At the r²SCAN+D3(BJ)-ATM+SOC level, CsVP2 [Fd-3m] shows a D(E) averaged from about 0.2 eV below to about 0.2 eV above EF of 0.424 states/eV per atom.

In the lab, unstrained Si2Y (P6/mmm) shows a volume of 17.71 Å³/atom (diffraction). At the PBEsol level, ThSi2-type Si2Y [I4_1/amd, tetragonal] (+1% biaxial strain parallel to (001)) shows an average volume per atom of 18.8 Å³ per atom.

At the PET-MAD-S 1.6 (machine-learned potential) level, RhTa [P2/m, monoclinic] shows a frequency of the lowest Γ-point optical mode (negative values denote imaginary frequencies) of 55.95 cm⁻¹.

At the PBEsol level, CaP2RhRu [I-4m2, tetragonal] (remark: without LO-TO splitting) shows a highest-frequency Γ mode without LO–TO splitting of 414 cm⁻¹.